crystal & space group & system & experimental value & functional & result \\
\hline
Ni₇Sb & #187 & - & - & SevenNet-0 (machine-learned potential) & G_H 54.18 GPa; Young's modulus (Voigt–Reuss–Hill average) 149.2 GPa; second-order elastic constant C11 279.7 GPa; second-order elastic constant C12 179.8 GPa; second-order elastic constant C13 148.8 GPa; second-order elastic constant C33 312.6 GPa \\
Li2GeTe3 & Cm & Cm order & - & WC & hole conductivity effective mass (directional harmonic mean) 0.724 m0 \\
Si₄Ta₃Zr₃ & #38 & - & - & PET-OMat-S (machine-learned potential) & ΔE_f -0.78 eV per atom \\
GaLaO₃ & #74 & - & GaLaO3 (orthorhombic perovskite, Pnma): band gap = 4.4 eV & HSEsol & calculated E_g^dir 5.389 eV \\
FeMnNbSc & #215 & - & - & DFT-r2SCAN & calculated energy gap 0.00 eV \\
Ca₄Cu₅Sn₂Zn & #38 & - & - & DFT-PBEsol & mean atomic volume 18.9 Å³/atom \\
AgBa₅Zn₄ & #123 & - & - & PET-MAD-S 1.6 (machine-learned potential) & lowest Γ-point phonon frequency excluding acoustic modes (imaginary reported as negative) 19.84 cm-1 \\
MgSnH6 & P312 & - & - & PBE0 & calculated energy gap 2.35 eV \\
NbS₂Se₂W & #164 & - & - & HSE06+D3(BJ) & calculated energy gap 0.00 eV \\
Co₂Cu₃Pt₃ & #6 & - & - & PBEsol+DMFT & largest paramagnetic-state d-shell local moment at long times 1.580 μ_B; maximum instantaneous local moment of a d shell 1.864 μ_B; ratio of the quasiparticle effective mass to the band mass 4.145 \\
WMoP2Sb2 & Cm & -1.2% biaxial strain in the (001) plane & - & SCAN & density of states within about 0.2 eV of the Fermi energy 0.180 states/eV per atom \\
Cu₂Hg₂Mg₃P₄ & #164 & - & - & DFT-PBEsol & mean atomic volume 17.4 Å³/atom \\
MoW₂ & #63 & +0.8% (001) biaxial strain & - & DFT-r2SCAN & cell length a 3.188 angstrom; b lattice parameter 13.52 angstrom; c 4.443 angstrom; mass per unit volume 16.08 g cm⁻³; average nearest-neighbor distance 2.734 angstrom; shortest bond length from Mo to its first coordination sphere 2.734 angstrom \\
AgBN₄Si₄ & #215 & - & - & DFT-PBEsol & CBM effective mass 0.48 m0 \\
IrO₄Pb₂ & #123 & - & - & SevenNet-0 (machine-learned potential) & second-order elastic constant C11 100.3 GPa; second-order elastic constant C12 21.96 GPa; second-order elastic constant C13 23.91 GPa; second-order elastic constant C33 95.42 GPa; second-order elastic constant C44 12.95 GPa; highest Γ-point phonon frequency of the simulation cell 641.1 cm-1 \\
FePd₂Rh & #123 & in the FeRhNi₂ lattice & - & DFT-HSE06 & density of states within about 0.2 eV of the Fermi energy 0.308 states/eV per atom; spin polarization near the Fermi level -2.35 %; maximum local spin moment 3.453 μ_B \\
Cu6MoO8 & Pm-3 & -3.6% uniaxial strain along [110], other dimensions held & - & optB88-vdW & density of states within about 0.4 eV of the Fermi energy 0.716 states/eV per atom \\
Al₄CuGe₂La & #166 & - & - & DFT-PBEsol & density of states within about 0.2 eV of the Fermi energy 0.199 states/eV per atom \\
HNSr₂ & #227 & - & - & DFT-PBEsol & ΔE_f -0.70 eV per atom \\
Fe₂Sb₃ & #167 & +1.5% (0001) biaxial strain & - & r2SCAN+rVV10 & magnetic moment 0.90 μB/atom \\
S₈TiV₂W & #25 & - & - & v2-sregTM & density of states within about 0.4 eV of the Fermi energy 0.426 states/eV per atom; spin polarization near the Fermi level 22.31 %; maximum local spin moment 0.805 μ_B \\
CuFeGa₂Ir₂Ti₂ & #23 & - & - & PET-OMat-S (machine-learned potential) & bulk elastic modulus 184 GPa \\
CdGd₃O & #166 & -3% axial strain along [0001] at fixed cross-section & - & DFT-HSE06 & magnetic moment 0.00 μB/atom \\
SSeSn & #186 & (0001) plane strained biaxially by +3%, remaining dimensions unchanged & SSeSn (alloy, P-3m1): band gap = 1.59 eV (nanostructure, diffuse reflectance) & DFT-r2SCAN & calculated energy gap 1.02 eV \\